First-principles data

| compound | symmetry | theory | volume [Å³/atom] | experiment |
|---|---|---|---|---|
| wurtzite AlAs | P63mc, No. 186 | vdW-DF3-opt1 | 23 | AlAs (F-43m): volume 22.67 Å³/atom (diffraction) |